{"compound": "Be3HgS4", "space_group": "P-43m, #215", "method": "DFT-r2SCAN", "density [g/cm³]": 4.329, "mean distance to the nearest neighbour [Å]": 2.201, "lattice constant a [Å]": 5.149, "mean distance from the Be site to its 4 nearest neighbours [Å]": 2.164}
{"compound": "C10H6Tl2F4N4", "space_group": "C2/m, #12", "system": "at 3 GPa", "method": "HSE06+D3(BJ)", "lowest optical phonon at the zone centre (negative if imaginary) [cm⁻¹]": 24.41}
{"compound": "SnH2F2", "space_group": "C2/c, #15", "system": "at 4 GPa", "method": "rev-vdW-DF2", "hole mass (harmonic mean over directions) [m_e]": 0.719}
{"compound": "FeGaAl", "space_group": "I4mm, #107", "method": "DFT-PBEsol", "elastic constant C44 [GPa]": 152.3, "Poisson's ratio (Hill average)": 0.241, "longitudinal speed of sound in a polycrystal [km/s]": 6.574, "transverse speed of sound in a polycrystal [km/s]": 3.838, "elastic Debye temperature [K]": 546.3}
{"compound": "Mg5Sc3", "space_group": "Cmmm, #65", "method": "DFT-HSE06", "elastic Debye temperature [K]": 423.3}
{"compound": "AuRhSe2", "space_group": "P63/mmc, #194", "system": "+6.75% shear strain between [0001] and [11-20]", "method": "DFT-PBEsol", "energy relative to the unstrained cell [meV/atom]": 3.734, "shear stress [GPa]": 0.835}
{"compound": "palladium(II) selenide (PdSe)", "space_group": "P63/mmc, #194", "method": "rVV10", "volume [Å³/atom]": 19.4, "lab value": "PdSe (P42/mbc): volume = 19.50 Å³/atom (153 K, diffraction)"}
{"compound": "rocksaline MgWN2", "system": "+2% biaxial strain in the (0001) plane", "method": "DFT-HSE06", "volume [Å³/atom]": 9.9}